DFT results

According to DFT (r2SCAN), Fe1 La1 O6 Ru2 in R3 ((0001) biaxial strain, ε = -2.4%) has a mean atomic volume of 11.5 A^3/atom.
According to rVV10, C in I4/mmm has a mean atomic volume of 7.4 A^3/atom. In experiments on C (Fd-3m), the volume is 5.67 Å³/atom (323 K, diffraction).
At the DFT (r2SCAN) level, Ba1 I2 Mg1 S2 Sr1 in Cmcm shows a mean atomic volume of 31.0 A^3/atom.
At the DFT (r2SCAN) level, ordered Mg₀.₂Zn₀.₈Se₀.₄Te₀.₆ in R3m (-2% strain applied along the [112̄0] axis) shows a mean atomic volume of 26.8 A^3/atom.
At the r2SCAN+D3(BJ)-ATM level, In4B2N4AsP in Cm shows a mean atomic volume of 14.4 A^3/atom.
At the DFT (r2SCAN) level, Ag3 Hg1 in Pm3̄m shows a mean atomic volume of 18.4 A^3/atom.
According to DFT (r2SCAN), Ni1 Ru7 Si6 V2 in Fmm2 has a mean atomic volume of 12.5 A^3/atom.
At the DFT (r2SCAN) level, Ca2 Co7 Lu1 P3 in I4̄m2 (remark: doubtful: the cell isn't fully relaxed) shows a mean atomic volume of 14.6 A^3/atom.